Simulation summary

With r²SCAN, we obtain for ordered Ba0.5Sr0.5PdGaSn2 (No. 38) (remark: without LO-TO splitting) a top zone-centre optical mode of 198 cm^-1.
Calculations on hcp Ag (P63/mmc) with SCC-DFTB (tight binding) (remark: without LO-TO splitting) yield a top zone-centre optical mode of 108 cm^-1.
Calculations on SnPb3S4 (No. 166) ((0001) plane strained biaxially by +2.4%, remaining dimensions unchanged) with r²SCAN (remark: without LO-TO splitting) yield a top zone-centre optical mode of 223 cm^-1.
Calculations on ordered Ga0.2Al0.8P0.6As0.4 (No. 160) with r²SCAN (remark: without LO-TO splitting) yield a top zone-centre optical mode of 462 cm^-1.
Calculations on BeS (No. 164) with HSE06+D3 (remark: without LO-TO splitting) yield a top zone-centre optical mode of 611 cm^-1.
With r²SCAN, we obtain for WTiCdO6 (No. 149) (remark: without LO-TO splitting) a top zone-centre optical mode of 801 cm^-1.
With GGA-PBEsol, we obtain for rock-salt InTe ([001], [110] shear strain component = +3%) (remark: without LO-TO splitting) a top zone-centre optical mode of 90 cm^-1.
With SevenNet-l3i5 (machine-learned potential), we obtain for In2Pd3AgAu2 (No. 21) (remark: without LO-TO splitting) a top zone-centre optical mode of 160 cm^-1.
With r²SCAN, we obtain for CdZnSn2As4 (I-4) (at 4.5 GPa) (remark: without LO-TO splitting) a top zone-centre optical mode of 254 cm^-1.
Calculations on Cu2HgTiSSe3 (Cm) with GGA-PBEsol (remark: without LO-TO splitting) yield a top zone-centre optical mode of 393 cm^-1.
Calculations on InAuAg2 (No. 123) (cell parameters taken from Pd2AuIn) with HSE (remark: without LO-TO splitting) yield a top zone-centre optical mode of 193 cm^-1.
With r²SCAN, we obtain for NaMg2AlS4 (I-42m) (+2.4% biaxial strain in the (100) plane) (remark: without LO-TO splitting) a top zone-centre optical mode of 431 cm^-1.
Calculations on Zr5Si (R32) with PET-OMat-S (machine-learned potential) (remark: without LO-TO splitting) yield a top zone-centre optical mode of 302 cm^-1.
With PET-OMAD-S (machine-learned potential), we obtain for SrAu3Ga2 (P6/mmm) (remark: without LO-TO splitting) a top zone-centre optical mode of 189 cm^-1.
Calculations on Mn2OsC6As6 (P-31m) with SevenNet-l3i5 (machine-learned potential) (remark: without LO-TO splitting) yield a top zone-centre optical mode of 1020 cm^-1.
Calculations on Al2BaSiSe6 (No. 1) with GGA-PBEsol (remark: without LO-TO splitting) yield a top zone-centre optical mode of 432 cm^-1.
With r²SCAN, we obtain for CsK2RbAu2P2 (Pm) (-1% biaxial strain in the (001) plane) (remark: without LO-TO splitting) a top zone-centre optical mode of 309 cm^-1.
With r²SCAN, we obtain for Nb2PbO6 (No. 12) ((001)-plane biaxial strain: +1.5%) (remark: without LO-TO splitting) a top zone-centre optical mode of 833 cm^-1.
With GGA-PBEsol, we obtain for Zn4Si (No. 65) (remark: without LO-TO splitting) a top zone-centre optical mode of 292 cm^-1.
Calculations on ordered In0.4Ga0.6As0.4Sb0.6 (No. 160) with r²SCAN (remark: without LO-TO splitting) yield a top zone-centre optical mode of 250 cm^-1.
With SG4, we obtain for ordered MgSi0.5Ge0.5P2 (No. 82) (remark: without LO-TO splitting) a top zone-centre optical mode of 477 cm^-1.
Calculations on ordered In0.25Ga0.25Al0.5P (No. 111) with GGA-PBEsol (remark: without LO-TO splitting) yield a top zone-centre optical mode of 423 cm^-1.
With GGA-PBEsol, we obtain for ordered Cd0.25Zn0.75Se0.25Te0.75 (No. 38) ((010) plane strained biaxially by +1%, remaining dimensions unchanged) (remark: without LO-TO splitting) a top zone-centre optical mode of 190 cm^-1.
With HSE, we obtain for Zn2CdHgS3Se (Pm) (-1.2% biaxial strain in the (001) plane) (remark: without LO-TO splitting) a top zone-centre optical mode of 316 cm^-1.
With rVV10, we obtain for SnMo3S7Te (No. 156) ([1-100] axis strained uniaxially by -0.5%) (remark: without LO-TO splitting) a top zone-centre optical mode of 416 cm^-1.
Calculations on Ni2LaZnAs2 (No. 164) with GGA-PBEsol (remark: without LO-TO splitting) yield a top zone-centre optical mode of 215 cm^-1.
With GGA-PBEsol, we obtain for Ni5CoPtRu (No. 123) (remark: without LO-TO splitting) a top zone-centre optical mode of 270 cm^-1.
With r²SCAN, we obtain for ZnFe6Si (No. 123) (remark: without LO-TO splitting) a top zone-centre optical mode of 340 cm^-1.
With PET-MAD-S 1.6+D3(BJ) (machine-learned potential), we obtain for ordered Ba0.25Sr0.5Ca0.25S (No. 10) (remark: without LO-TO splitting) a top zone-centre optical mode of 270 cm^-1.
Calculations on ordered Mg0.75Zn0.25O (No. 221) with GGA-PBEsol (remark: without LO-TO splitting) yield a top zone-centre optical mode of 517 cm^-1.
Experimentally, unstrained Mg2SiO4 (Fd-3m) has a highest zone-centre phonon of 834 cm⁻¹ (Raman). With r²SCAN, we obtain for Mg2SiO4 (No. 227) ((110)-plane biaxial strain: +2%) (remark: without LO-TO splitting) a top zone-centre optical mode of 811 cm^-1.
With GGA-PBEsol, we obtain for ZrAuCu (I4mm) (remark: without LO-TO splitting) a top zone-centre optical mode of 212 cm^-1.